Q: What does DD-RSH-CAM give for scheelite-type yttrium vanadate (-4.5% uniaxial strain along [001], other dimensions held)?
A: The computed band gap E_g is 5.74 eV.
Experimentally, unstrained YVO4 (I41/amd) has a band gap of 3.78 eV (optical absorption).

Q: What does hybrid DFT (HSE06) give for LiPt4Ni2Pd2 (Imm2)?
A: The computed band gap E_g is 0.00 eV.

Task: estimate the r²SCAN+rVV10 result for Sc4CuO7 (C2/m).
Answer: computed band gap E_g 0.00 eV

Task: estimate the DSH result for potassium monouranate (I4/mmm) (+3% biaxial strain in the (100) plane).
Answer: computed band gap E_g 6.23 eV

Q: What does DFT (LDA) give for RbKC₂O₂ (Cmcm)?
A: The computed band gap E_g is 1.92 eV.

Task: estimate the optB88-vdW result for Zr₃Ni₂Cu (Cmmm).
Answer: computed band gap E_g 0.00 eV

Task: estimate the TASK result for strontium zincate (R-3m) (+1% biaxial strain in the (10-10) plane).
Answer: computed band gap E_g 3.76 eV
When SrZnO2 (Pnma) is measured, the band gap is 3.95 eV (nanostructure, optical absorption edge).

Q: What does SCAN give for MnNiSn₄ (P4/mmm) (remark: not the ground state)?
A: The computed band gap E_g is 0.00 eV.

Task: estimate the rev-vdW-DF2 result for orthorhombic germanium(II) sulfide.
Answer: computed band gap E_g 1.07 eV
When it is measured, the band gap is 1.65 eV.

Task: estimate the DFT (r2SCAN) result for Sc₂InGa₂N₅ (C2/m).
Answer: computed band gap E_g 2.54 eV

Task: estimate the DFT (r2SCAN) result for In₄GaScN₆ (Pmm2).
Answer: computed band gap E_g 0.83 eV

Q: What does DD-r²SCANH give for C16H11ITe (P1)?
A: The computed band gap E_g is 1.75 eV.

Q: What does M06-SX give for Na2Bi2O2SSe (Cm)?
A: The computed band gap E_g is 2.28 eV.

Task: estimate the HSE12s result for quaternary Heusler CrFeCoGe.
Answer: computed band gap E_g 0.00 eV

Q: What does DFT (r2SCAN) give for Cu4I3Cl (P-43m) (-1.5% biaxial strain in the (001) plane)?
A: The computed band gap E_g is 1.35 eV.

Task: estimate the r²SCAN+rVV10 result for fcc argon (Fm-3m) (at 6 GPa).
Answer: computed band gap E_g 10.35 eV
Experiment gives Ar (fcc, Fm-3m) at ambient pressure a band gap of 14.2 eV.

Task: estimate the GW (G₀W₀@r²SCAN) result for MnC₁₈N₅H₁₆O₄ (P-1) (+4.5% uniaxial strain along [001]).
Answer: computed band gap E_g 3.41 eV

Q: What does hybrid DFT (HSE06) give for Sc₃InGa₂N₆ (Amm2)?
A: The computed band gap E_g is 1.91 eV.

Task: estimate the HSE06+D3 result for C2H5O3Re (P21/c) (at 6 GPa).
Answer: computed band gap E_g 4.65 eV

Task: estimate the DFT (LDA) result for NiPtO₃ (R-3).
Answer: computed band gap E_g 0.68 eV

Task: estimate the TASK result for Be3ZnSTe3 (R3m).
Answer: computed band gap E_g 2.83 eV

Task: estimate the DFT (LDA) result for TiRuRhTl (F-43m).
Answer: computed band gap E_g 0.00 eV

Q: What does hybrid DFT (HSE06) give for NiPtCu₆ (P4/mmm)?
A: The computed band gap E_g is 0.00 eV.

Q: What does hybrid DFT (HSE06) give for CdMnOS (Pmmn) (spins up-up-down-down)?
A: The computed band gap E_g is 0.00 eV.

Q: What does HSE06+D3 give for neon (Fm-3m)?
A: The computed band gap E_g is 14.71 eV.
When Ne (Fm-3m) is measured, the band gap is 21.58 eV (at an unstated temperature, by optical transmission, on a film).

Task: estimate the hybrid DFT (HSE06) result for Mg2Ge2P3As (Amm2) (P1 order with 50% unlike pairs).
Answer: computed band gap E_g 0.00 eV

Task: estimate the rMS-RPBEl result for K2PdHg2Cl8 (C2/m).
Answer: computed band gap E_g 1.88 eV

Task: estimate the hybrid DFT (HSE06) result for K₅PdAgO₂ (P4/mmm) (+1% uniaxial strain along [001]).
Answer: computed band gap E_g 0.99 eV

Q: What does hybrid DFT (HSE06) give for KCdFBrCl (Cm)?
A: The computed band gap E_g is 4.72 eV.

Q: What does ωB97X give for α-quartz GeO2 (P3121) (+1.5% uniaxial strain along [1-100])?
A: The computed band gap E_g is 10.52 eV.
When unstrained GeO2 (hexagonal, quartz type, P3121) is measured, the band gap is 6.6 eV.

Task: estimate the hybrid DFT (HSE06) result for Pb₃Cd₂S₃Te₂ (R3m) (+3% uniaxial strain along [1-100]).
Answer: computed band gap E_g 1.19 eV

Task: estimate the DFT (LDA) result for Mg₂Sc₂Au (I4/mmm).
Answer: computed band gap E_g 0.00 eV